With GGA-PBE, we obtain for Ti2Ag (space group I4/mmm) a volume of 17.4 Å³/atom.

Calculations on Bi<sub>2</sub>Te<sub>2</sub>Se (space group R3m, No. 160) with PET-MAD-S 1.6+D3(BJ) (machine-learned potential) yield a volume of 32.7 Å³/atom.

Calculations on RhLiRb<sub>2</sub>Cl<sub>6</sub> (space group P-3m1, No. 164) with PET-MAD-S 1.6 (machine-learned potential) yield a volume of 25.3 Å³/atom.

Calculations on Hg<sub>2</sub>Mg (space group I4/mmm, No. 139) with MACE-MPA-0 (machine-learned potential) yield a volume of 22.5 Å³/atom. Experimentally, Hg2Mg (I4/mmm) has a volume of 21.60 Å³/atom (diffraction).

With rev-vdW-DF2, we obtain for BN (space group P-6m2) a volume of 8.8 Å³/atom. Measurements on BN (F-43m) find a volume of 5.91 Å³/atom (diffraction).

Calculations on CdZnSe2 (space group P3m1) with PET-MAD-S 1.6 (machine-learned potential) yield a volume of 25.7 Å³/atom.

Calculations on SnGe<sub>2</sub>Si<sub>9</sub> (space group P31m, No. 157) with GGA-PBEsol yield a volume of 21.4 Å³/atom.

With GGA-PBE, we obtain for diamond cubic silicon (space group Fd-3m, No. 227) a volume of 20.4 Å³/atom. In experiments on it, the volume is 20.02 Å³/atom (diffraction).

With GGA-PBE, we obtain for ordered InP<sub>0.5</sub>Sb<sub>0.5</sub> (space group P3m1, No. 156) a volume of 31.3 Å³/atom.

With PET-MAD-S 1.6 (machine-learned potential), we obtain for Sn<sub>8</sub>AuPd (space group C222, No. 21) a volume of 24.9 Å³/atom.

With GGA-PBE, we obtain for chalcopyrite copper indium sulfide a volume of 21.9 Å³/atom. Experiment gives CuInS2 (I-42d) a volume of 21.20 Å³/atom (diffraction).

Calculations on In<sub>8</sub>P<sub>3</sub>NAs<sub>4</sub> (space group R3m, No. 160) with GGA-PBEsol yield a volume of 25.3 Å³/atom.

Calculations on Al<sub>2</sub>YN<sub>3</sub> (space group Pmmm, No. 47) with PET-OMat-S (machine-learned potential) yield a volume of 10.9 Å³/atom.

Calculations on AgMg (space group Pm-3m, No. 221) with MACE-MPA-0 (machine-learned potential) yield a volume of 18.5 Å³/atom. Experimentally, AgMg (Pm-3m) has a volume of 18.16 Å³/atom (diffraction).

With MACE-MPA-0 (machine-learned potential), we obtain for ordered Ge<sub>0.5</sub>Sn<sub>0.5</sub>O<sub>2</sub> (space group Cmmm, No. 65) a volume of 11.1 Å³/atom.

Calculations on zinc-blende InP (space group F-43m) with GGA-PBE yield a volume of 26.4 Å³/atom. When it is measured, the volume is 25.03 Å³/atom (diffraction).

Calculations on Pt<sub>3</sub>PdS<sub>4</sub> (space group Fmmm, No. 69) with MACE-MPA-0 (machine-learned potential) yield a volume of 19.2 Å³/atom.

Calculations on GaInPSb (space group P3m1, No. 156) with GGA-PBEsol yield a volume of 27.0 Å³/atom.

Calculations on Ge2SnSiO8 (space group P1) with GGA-PBE yield a volume of 18.6 Å³/atom.

With GFN1-xTB (tight binding), we obtain for SnSi (space group Imm2) a volume of 28.6 Å³/atom.

With PET-OMAD-S (machine-learned potential), we obtain for AuCuSn2 (space group P-3m1) a volume of 20.3 Å³/atom.

Calculations on TlNi<sub>2</sub>Se<sub>2</sub> (space group I4/mmm, No. 139) with GGA-PBE yield a volume of 21.0 Å³/atom. Experimentally, it has a volume of 20.28 Å³/atom (diffraction).

With GGA-PBEsol, we obtain for Ga<sub>4</sub>P<sub>2</sub>SbAs (space group I-4, No. 82) a volume of 22.6 Å³/atom.

With GGA-PBEsol, we obtain for wurtzite magnesium selenide (space group P6<sub>3</sub>mc, No. 186) a volume of 26.1 Å³/atom.